DFT results

Formula, Space group, Case, experimental value, Method, Remark, Computed band gap [eV]
SnCaSr₂Te₄, P2/m, -, -, HSE06, -, 2.32
AlPtRuTi, I4̄m2, -, -, HSE06, -, 0.00
Hf2TiSSe5, Cm, -, -, HSE06+D3(BJ), -, 0.52
Eu4SSe2Te, Cmmm, -, -, HSE06, doubtful, 0.91
NiTiAs, P6₃/mmc, on the lattice of HfNiAs, -, HSE06, -, 0.00
selenious anhydride, Aea2, -, -, HISS+SOC, -, 3.15
SrLa2SnO6, R-3, -, -, DD-RSH-CAM, -, 6.68
TiAg₂BeS₄, I4̄2m, -1% uniaxial strain along [100], -, HSE06, -, 1.96
ordered In₀.₅Ga₀.₅Sb₀.₇₅As₀.₂₅, C2, -, -, HSE06, -, 0.42
NbLaBa₂O₆, R3̄, on the lattice of Ba2LaBiO6, -, PBEsol, -, 3.13
alpha′-digallium trisulfide, Cc, -1% uniaxial strain along [010], unstrained Ga2S3 (Cc): band gap 3.2 eV, rev-vdW-DF2, -, 1.69
TiLa₂SrO₆, R3̄, -, -, evGW0@r2SCAN, -, 5.64
perovskite KZnF3, Pm-3m, +3% biaxial strain in the (001) plane, -, HSE06, -, 6.02
ZnYBa, P4/mmm, -, -, LDA, -, 0.00
Ru₆MoTi, P4/mmm, -, -, HISS, -, 0.00
RuB2-type osmium diboride, -, -1% biaxial strain in the (001) plane, "unstrained OsB2 (orthorhombic, Pmmn): band gap 0 eV (metallic, no gap)", AM05, -, 0.00
NbTaSi2C4, P3m1, -0.8% uniaxial strain along [11-20], -, r2SCAN, -, 0.00
SnCuZr, P6̄m2, on the lattice of ZrCuGa, -, HSE06, -, 0.00
chalcostibite copper antimony disulphide, Pnma, -1.2% biaxial strain in the (100) plane, unstrained CuSbS2 (Pnma): band gap 1.5 eV, N12-SX, -, 1.57
Zn₃CaSeTe₃, R3m, -, -, DD-RSH-CAM, -, 2.74
AuKC₂, P4₂/mmc, -, -, HSEsol, -, 2.89
Nb₂Ta₃CN₄, P6̄m2, -, -, PBEsol+SOC, -, 0.00
Al₂CuIrRu₂, F222, -, -, r2SCAN+SOC, -, 0.00
BiLa₄SbO₄, Cmmm, -, -, vdW-DF-C09, -, 0.00